* ZnGeAsP (space group I212121): DFT (PBE) D_calc 4.619 g/cm³, mean nearest-neighbour (NN) spacing 2.404 Å, unit cell dimension a 5.593 Å, cell length b 5.640 Å, c-axis lattice parameter 11.12 Å, average distance from P to its 4 nearest neighbors 2.388 Å
* sphalerite zinc telluride, (110) facet, 4.4 Å slab: HSE06@PBE theoretical band gap 3.16 eV; vs experiment: bulk ZnTe (F-43m): band gap = 2.39 eV (2 K)
* MoSSe (space group No. 187), neutral point defect Se_S, 24-atom supercell: PBE+D3(BJ) theoretical largest gap near E_F 0.683 eV, theoretical energy separation between the highest filled and lowest empty states 0.683 eV; vs experiment: MoSSe (Janus 1H monolayer, P3m1): optical gap = 1.75 eV (monolayer, 77 K, photoluminescence)
* In3NAs2 (space group Imm2), (100) surface, 8.1 Å film: DFT (PBE) ionisation energy 5.03 eV
* BaN2 (barium pernitride) (space group No. 15), (010) facet, 4.4 Å slab: MACE-MPA-0 (machine-learned potential) specific surface energy 0.39 J m-2
* 2H-SnS2 (space group P-3m1): HSE06@PBE theoretical band gap 2.05 eV; vs experiment: band gap = 2.31 eV
* GaAlSb2 (space group No. 8): DFT (PBEsol) average distance from Sb to its 4 nearest neighbors 2.659 Å
* zinc-blende cadmium selenide: DFT (PBEsol) CBM effective mass 0.05 m_e; vs experiment: CdSe (F-43m): electron mass = 0.119 m_e (film, doped, 10.5 nm, 4.2 K, cyclotron resonance)
* Ga2AlAs3 (space group No. 1): DFT (PBE) unit cell dimension a 4.072 Å, cell length b 7.053 Å, c-axis lattice parameter 10.76 Å
* SrAg2 (space group No. 74), (110) facet, 4.1 Å slab: AM05 N(E) within ~0.2 eV of E_F 0.289 states/eV per atom
* PdPtGeSi (space group Cm): DFT-LDA average distance from Pd to its 10 nearest neighbors 2.675 Å, average distance from Pt to its 10 nearest neighbors 2.673 Å
* Ti5C2N3 (space group No. 139): DFT-LDA N(E) within ~0.4 eV of E_F 0.346 states/eV per atom
* W4SSe7 (space group No. 6), point defect Bi_Se (site 6 of 7), doped with 7.14% bismuth: PBE+D3(BJ) unit cell dimension a 5.665 Å, cell length b 3.270 Å, c-axis lattice parameter 12.95 Å, ⟨d_NN⟩ (dopant site, 3-fold coordination) 2.871 Å, per-atom volume change ΔV/V_0 2.107 %
* 1T-cobalt ditelluride, nanosheet, 1 monolayer: PBE+D2 N(E) within ~0.2 eV of E_F 0.645 states/eV per atom
* HfTa2NbC4 (space group C2/m): DFT (PBEsol) N(E) within ~0.2 eV of E_F 0.298 states/eV per atom, shear modulus (VRH average) 220.2 GPa, isotropic Young's modulus in the Voigt–Reuss–Hill (VRH) scheme 535.4 GPa, VRH Poisson's ratio 0.216, v_L (polycrystal) 6.949 km s⁻¹, shear sound speed (polycrystalline) 4.183 km s⁻¹
* LiScTe4 (space group No. 14), (001) facet, 3.5 Å slab: DFT (PBE) (remark: doubtful: it includes the strain energy of another functional's geometry) specific surface energy 0.33 J m-2